Computed values

Crystal  Symmetry  System  Theory  Remark  Result  measured
Zr2TiPd2Ni2As4  Pm  -  PET-OMat-S+D3(BJ) (machine-learned potential)  -  volume 16.2 Å³/atom  -
Al4W5  I4/mmm, #139  -  MACE-MPA-0 (machine-learned potential)  -  lowest optical phonon at the zone centre (negative if imaginary) 40.61 cm⁻¹  -
Co2GeMn4Si  P-4m2, #115  -  HLE17  -  net magnetic moment 1.99 μB/atom  -
Al3As2Sb  P-3m1, #164  -  OFR2  -  volume 19.8 Å³/atom  -
Ni4Pt  I4/mmm, #139  alternating spin-up and spin-down (110) planes  v2-sregTM  -  density of states within about 0.4 eV of the Fermi level 1.811 states/eV per atom; largest spin moment on one atom 0.450 μB  -
NiO2Sr  Cmcm, #63  -  MACE-MPA-0 (machine-learned potential)  -  volume 13.9 Å³/atom  volume = 14.34 Å³/atom (diffraction)
As2CaLi4  R-3m, #166  -  LMBJ  -  mean electron effective mass 0.48 m_e  -
Cu3Mg4Pt  P4/mmm, #123  -  HSE06  -  volume 15.7 Å³/atom  -
CoPt3V4  P4/mmm, #123  at the lattice parameters of V4Ru3Co  GGA-PBEsol  -  mean distance to the nearest neighbour 2.484 Å; mean distance from the Pt site to its first shell of neighbours 2.717 Å  -
Al10MgO16  R3m, #160  +1.6% uniaxial strain parallel to [1-100]  PET-OMAD-S (machine-learned potential)  -  volume 9.5 Å³/atom  -
Ga3Ir2Mg2  C2/m, #12  biaxial ε∥ = +1.2%, (001) plane  r²SCAN  -  volume 17.1 Å³/atom  -
Al3Co5  P3m1, #156  -  EAM (force field)  doubtful: it relaxed to a cell whose proportions differ from the given one's by over 8%  shear modulus (Hill average) 39.57 GPa; Young's modulus (Hill average) 105.6 GPa; elastic constant C11 158.6 GPa; elastic constant C12 89.93 GPa; elastic constant C13 69.08 GPa; elastic constant C33 179.1 GPa  -
Fe-langasite Ba3Fe3O14Si2Ta  -  magnetic ordering: UUD  HSE06  -  largest spin moment on one atom 4.145 μB; energy relative to the parallel start -18.14 meV per Fe atom  -
As4Cu4Y3  Immm, #71  -  GGA-PBEsol  -  volume 17.7 Å³/atom  -
F6MoNaTl2  Fm-3m, #225  -  HSE06  -  formation energy -2.39 eV/atom  -
CoMn3  Immm, #71  -  GGA-PBEsol  -  volume 10.6 Å³/atom  -